First-principles data

formula	symmetry	system	experiment	method	remark	result
ferroelectric LiTaO3	R3c	-	formation enthalpy -1419.2 kJ/mol, or -2.9418 eV/atom (hexagonal, 298 K)	SevenNet-0+D3(BJ) (machine-learned potential)	-	formation enthalpy -2.80 eV atom⁻¹
rhombohedral ordered InP0.5Sb0.5	R3m, no. 160	neutral P vacancy, calculated in a cell of 28 atoms	-	r2SCAN	-	avg. 1NN radial relaxation around the defect (+ outward, − inward) -0.294 Å; max. displacement of host atoms 1.207 Å
rhombohedral GeSiCSn	R3m, no. 160	(11-20) facet, 9.4 Å thin film	-	PBEsol	-	DOS near E_F (about ±0.2 eV) 0.326 states/eV per atom
trigonal HfSe2	P-3m1, no. 164	As at the Se position, (0001)-oriented, in-plane biaxial strain of -0.75%, 1 of 18 sites doped	-	PBE+D3(BJ)	-	a 3.687 Å; unit cell dimension c 6.024 Å; average nearest-neighbor distance at the 3-coordinate dopant site 2.650 Å; relative change in volume per atom -1.164 %
Ba5Al5Pb	P-6m2	Ga substituting for Al (3-fold site), 1 in 15	-	r2SCAN	doubtful: the k-mesh, or the interpolation on it, may be too coarse	a 6.093 Å; unit cell dimension c 11.17 Å
trigonal AgCuClBr	P3m1, no. 156	(11-20) facet, 7.9 Å thin film	-	LDA	doubtful: it includes the strain energy of another functional's geometry	surface energy σ 0.13 J/m²
trigonal TiMo3C2N2	P-3m1, no. 164	-	-	WC	-	DOS near E_F (about ±0.4 eV) 0.336 states/eV per atom
ScTaO4	Cmc21	-	-	r2SCAN	doubtful	m_e* 2.11 m0
WSeTe	-	neutral Te vacancy in a sheet, calculated in a cell of 36 atoms	-	HSE06	-	calculated largest E_g near the Fermi energy 1.595 eV; calculated energy gap between occupied and unoccupied states 1.595 eV
Hf2Ni3Si4	Cmce	(110) surface, 4.8 Å film	-	PET-OMat-S (machine-learned potential)	-	surface energy σ 1.81 J/m²
orthorhombic IrCuAl2	Cmme, no. 67	neutral Cu vacancy, calculated in a cell of 32 atoms	-	PBE	-	DOS near E_F (about ±0.4 eV) 0.087 states/eV per atom
tetragonal Al2NP	P-4m2, no. 115	(1 0 0) facet, 12.4 Å thin film	-	r2SCAN	-	ionisation energy 4.99 eV
orthorhombic FeCoB	Fmmm, no. 69	-	-	PBEsol	-	total magnetic moment per atom 0.91 μB per atom
orthorhombic In2Ga2AsSb3	Amm2, no. 38	-	-	PBEsol	-	B_0 49 GPa
trigonal Sn2PtSSe5	P3m1, no. 156	neutral S-on-Sn antisite (site 2 of 2), 36-atom simulation cell, with respect to the elemental phases	-	r2SCAN	doubtful: it includes the strain energy of another functional's geometry	formation enthalpy 2.63 eV
orthorhombic Cu2GeSe3	Imm2	(010) surface, 5.9 Å film	-	PET-OMat-S (machine-learned potential)	-	surface energy σ 0.26 J/m²
monoclinic Cs4BiNbBr3Cl9	Cm, no. 8	-	-	PBE	-	mean nearest-neighbour distance of Br 2.667 Å; mean nearest-neighbour distance of Cl 2.576 Å
TaWS3Se	P3m1	As substituting for Se, 1 in 4	-	r2SCAN+rVV10	doubtful: it includes the strain energy of another functional's geometry	energy of substitution 1.65 eV
triclinic YInZn2Si2N6	P1, no. 1	-	-	PBE	-	m_e* 0.27 m0
WC-type NbN	-	(11-20) facet, 4.4 Å thin film	-	LDA	doubtful: it includes the strain energy of another functional's geometry	surface energy σ 3.69 J/m²
MgMnGe	P4/nmm	(100) surface, 7.8 Å film	-	RPBE	-	DOS near E_F (about ±0.2 eV) 0.746 states/eV per atom; degree of spin polarisation around E_F -16.06 %; highest spin moment of any atom 3.048 μB
CdCl2-type CdBr2	R-3m, no. 166	2D form, 1-layer	bulk CdBr2 (R-3m): optical gap 4.96 eV (lowest exciton absorption band)	HSEsol	-	calculated energy band gap 4.47 eV
In4O3Te3	Cm	-	-	r2SCAN	-	calculated energy band gap 0.25 eV
hexagonal MoN	P63/mmc, no. 194	neutral Mo vacancy (site 2 of 2), nitrogen-rich, 32 atoms/cell	-	PBEsol	-	formation enthalpy -0.84 eV